Simulation summary

Compound	Symmetry	System	Functional	Remark	Result	experiment
HPbSeCl	#12	-	r2SCAN+rVV10	-	volume 24.3 Å³ per atom	-
weberite-type TaY3O7	#20	-	DFT (LDA)	-	volume 12.8 Å³ per atom	volume 13.17 Å³/atom (diffraction)
calcium chloride	#225	-	DFT (r2SCAN)	-	formation energy from the elements -2.68 eV/atom	CaCl2 (Pnnm): formation enthalpy -190 kcal/mol
magnesium metagermanate	#11	-	HSE06+D3	-	calculated E_g (direct) 5.401 eV	MgGeO3 (Pbca): optical gap 5.68 eV (polycrystal, 295 K, diffuse reflectance)
Ag5Pt	#65	-	DFT (PBEsol)	-	bulk modulus B 141 GPa	-
ZnCuMg4	#97	-	hybrid DFT (HSE06)	-	volume 19.1 Å³ per atom	-
Pt5Rh	#12	-	DFT (r2SCAN)	-	density of states within about 0.2 eV of the Fermi energy 1.763 states/eV per atom	-
CoCr2	#227	-	PET-OMat-S (machine-learned potential)	-	lowest zone-centre optic mode frequency (negative when imaginary) 127.9 cm^-1	-
AuMg2N	#160	-	DFT (r2SCAN)	-	calculated bandgap 0.00 eV	-
ZrHf3CN2	#107	-	HSEsol	-	volume 13.4 Å³ per atom	-
Nb2Mo4IrPt	Pm	-	PET-OMAD-S (machine-learned potential)	-	formation energy from the elements -0.22 eV/atom	-
NaSe	R3m	on the lattice of NaS	HSEsol	-	calculated bandgap 1.22 eV	-
ordered In0.2Ga0.8Sb	#160	+1.2% biaxial strain in the (0001) plane	CHGNet 0.3.0 (machine-learned potential)	-	volume 31.4 Å³ per atom	-
Na2KH3	#71	-	LMBJ	-	calculated bandgap 6.24 eV	-
K4SiGeP4	I222	-	SevenNet-0 (machine-learned potential)	-	volume 28.0 Å³ per atom	-
Ac4N2Se3	C2/m	-	DFT (PBEsol)	-	Θ_D (elastic) 190.4 K	-
Ba3P2O2Se6	#164	-0.75% biaxial strain in the (0001) plane	PET-OMat-S (machine-learned potential)	-	volume 28.6 Å³ per atom	-
alpha-titanium	-	-1.6% uniaxial strain along [1-100]	DFT (r2SCAN)	-	density of states within about 0.2 eV of the Fermi energy 0.947 states/eV per atom; average electron speed at the Fermi level 3.063 10⁵ m/s; isotropically averaged Drude plasma energy 3.901 eV; directionally averaged resistivity–mean free path product 11.99 10⁻¹⁶ Ω m²; strain energy per atom 2.198 meV atom⁻¹; σ_uniaxial (tensile > 0) -2.387 GPa	unstrained Ti (P63/mmc): plasma energy 2.52 eV (Drude fit by eye to infrared optical constants)
Ca2Bi2O7	P-1	-	DFT (PBEsol)	doubtful	harmonic average of the effective mass of holes over crystal directions 3.180 mₑ	-
beta-cobalt pyroarsenate	-	at 5 GPa	SevenNet-0 (machine-learned potential)	without LO-TO splitting	highest Γ-point phonon frequency 854 cm^-1	-
BiBa2Na2Sb	#115	-	DFT (PBEsol)	without LO-TO splitting	highest Γ-point phonon frequency 146 cm^-1	-
InB4N3As2	#160	-	DFT (r2SCAN)	-	calculated bandgap 0.00 eV	-
ordered Mg0.2Hg0.8S0.2Te0.8	#119	at 4.5 GPa	MGGAC	-	calculated bandgap 1.08 eV	-
ordered Cs1.5Rb0.5S	#115	at 0.5 GPa	DFT (PBEsol)	-	ε_s 6.8	-
Sr2PtH4	I4/mmm	-	hybrid DFT (HSE06)	-	volume 14.8 Å³ per atom	-
PbLaKF6	#143	-	DFT (r2SCAN)	without LO-TO splitting	highest Γ-point phonon frequency 399 cm^-1	-
Sn2Rh	#140	+3% biaxial strain in the (110) plane, other dimensions held	DFT (PBEsol)	-	lowest zone-centre optic mode frequency (negative when imaginary) 81.33 cm^-1	-
PdKO6Br	#149	-	DFT (r2SCAN)	-	volume 14.6 Å³ per atom	-
tetragonal lanthanum niobate	-	+0.8% biaxial strain in the (001) plane	MACE-MPA-0 (machine-learned potential)	-	volume 14.7 Å³ per atom	unstrained LaNbO4 (C2/c): volume 13.85 Å³/atom (diffraction)
AlGa2N2Sb	#8	-	HISS+SOC	-	volume 15.0 Å³ per atom	-
cubic perovskite YbCsCl3	-	+2.4% uniaxial strain along [110]	BLYP+D3(BJ)	-	volume 32.1 Å³ per atom	-
ordered In0.75Ga0.25P	#115	-	vdW-DF2	-	formation energy from the elements -0.26 eV/atom	-